Simulation summary

Task: estimate the GW (G0W0@PBEsol) result for Sc2AlN3 in I4/mmm.
Answer: computed band gap 1.4 eV

Q: What does MS2 give for indium oxybromide (InOBr) in Pmmn, no. 59?
A: The computed band gap is 2.4 eV.

As measured, LaNbO4 (monoclinic fergusonite, C2/c) has a band gap of 4.35 eV (powder, UV-vis diffuse reflectance).
Task: estimate the HSE03 result for lanthanum niobate (LaNbO4) in P-4m2, no. 115.
Answer: computed band gap 2.6 eV

Task: estimate the HSE06@PBE result for YH3O3 in P6_3, no. 173.
Answer: computed band gap 6.0 eV

Task: estimate the r2SCAN+rVV10 result for MnCdC2O6 in R-3, no. 148 (lattice parameters set to MnFeC2O6 values).
Answer: computed band gap 2.4 eV

Q: What does PBE give for ZrWC2 in R-3m, no. 166?
A: The computed band gap is 0.0 eV.

Q: What does PBEsol give for Hf2Zr3Ti2N7 in C2/m (-3% uniaxial strain along [001])?
A: The computed band gap is 0.0 eV.

Q: What does PBE0 give for Pb2SnTiO6 in P4/mmm, no. 123?
A: The computed band gap is 4.1 eV.

Q: What does r2SCAN give for RuMo2Si6 in P-3m1, no. 164 (lattice parameters set to RuCo2Si6 values)?
A: The computed band gap is 0.0 eV.

Task: estimate the SCAN result for α-manganese sulfide (remark: not the ground state).
Answer: computed band gap 0.0 eV

Task: estimate the HSE06 result for PbTi2SnO6 in P4mm, no. 99.
Answer: computed band gap 2.0 eV

Task: estimate the LDA result for KScTi2O6 in Amm2.
Answer: computed band gap 2.3 eV

In the lab, TiGe2 (Fddd) shows a band gap of 0 eV (metallic, no gap).
Q: What does PBEsol give for TiGe2 in I4/mmm?
A: The computed band gap is 0.0 eV.

As measured, GaAs (F-43m) has a band gap of 1.43 eV (zincblende).
Q: What does RPBE give for zinc blende gallium arsenide (remark: doubtful: the gap is so narrow that the bands may be crossed or inverted)?
A: The computed band gap is 0.1 eV.

Q: What does optB86b-vdW give for MnPtNi2 in C2/m, no. 12?
A: The computed band gap is 0.0 eV.

Task: estimate the HSE06@PBE result for Na2H3CO4F in P21/m (-1% biaxial strain in the (010) plane).
Answer: computed band gap 7.2 eV

Q: What does GW (G0W0@PBE) give for CSi2O6 in C2, no. 5?
A: The computed band gap is 9.2 eV.

Task: estimate the HSE06@PBE result for Cd2SSe in I212121 (+2% biaxial strain in the (001) plane, other dimensions held).
Answer: computed band gap 1.4 eV

Task: estimate the vdW-DF result for Y4BiAsO4 in C2/m, no. 12 (-3% uniaxial deformation along [010]).
Answer: computed band gap 0.0 eV

In experiments on ScN (Fm-3m), the band gap is 0.9 eV.
Task: estimate the rSCAN result for zinc blende scandium nitride in F-43m, no. 216.
Answer: computed band gap 2.8 eV

Task: estimate the HSE06@PBE result for Al4SeS3 in P3m1.
Answer: computed band gap 2.0 eV

As measured, BaTiO3 (tetragonal, P4mm) has a band gap of 3.2 eV.
Q: What does PBE0 give for orthorhombic barium titanate?
A: The computed band gap is 4.3 eV.

Task: estimate the HSE06@PBE result for GaB2As3 in Imm2, no. 44 (+1% equibiaxial strain in (001), other strain components zero).
Answer: computed band gap 1.2 eV

Task: estimate the PBE result for ordered ZnS0.75Te0.25 in Cm, no. 8 (at 6 GPa).
Answer: computed band gap 1.0 eV